DFT results

When MoTe2 (P63/mmc) is measured, the smallest direct gap is 1.06 eV (roughly, as the A exciton's energy, at an unstated temperature, by spectroscopic ellipsometry, on exfoliated multilayer flakes). We ran DFT (LDA) on alpha-MoTe2 (-1.5% [1-100] uniaxial strain, lateral dimensions fixed) and found that its calculated smallest direct gap is 1.058 eV.

When NaHf2N3 (sodium hafnium nitride) in P-3m1 is calculated with DFT-PBEsol, the calculated smallest direct gap is 2.625 eV.

When GaAl5Sb3As3 in P3m1 is calculated with DFT-r2SCAN, the calculated smallest direct gap is 0.217 eV.

When PRb3Se4 in I-43m is calculated with DD-r²SCANH, the calculated smallest direct gap is 3.951 eV.

We ran DFT-HSE06 on YIn3O6 (yttrium indium oxide) in R3 and found that its calculated smallest direct gap is 3.590 eV.

We ran PBEsol+D3(BJ) on CaCdF2H2O2 in Pm and found that its calculated smallest direct gap is 3.173 eV.

Experiment gives unstrained TiO2 (anatase, I41/amd) a smallest direct gap of 3.98 eV (experiment quoted from earlier work). We ran HISS on TiO2(B) in C2/m (+2.25% shear strain between [001] and [010]) and found that its calculated smallest direct gap is 5.367 eV.

We ran TASK on B6PSb5 in P31m (sheared by +3% between the [11-20] and [0001] axes) and found that its calculated smallest direct gap is 1.534 eV.

We ran evGW0@PBEsol on MgCd2Se3 in P63mc and found that its calculated smallest direct gap is 2.019 eV.

We ran EV93 on CsLiTe (cesium lithium telluride) in Pnma and found that its calculated smallest direct gap is 2.962 eV.

We ran optB88-vdW on BeMg4Se5 in I-4 (on the lattice of BeCd4Se5) and found that its calculated smallest direct gap is 2.461 eV.

When Al2S2Se in Imm2 is calculated with DFT-HSE06, the calculated smallest direct gap is 2.167 eV.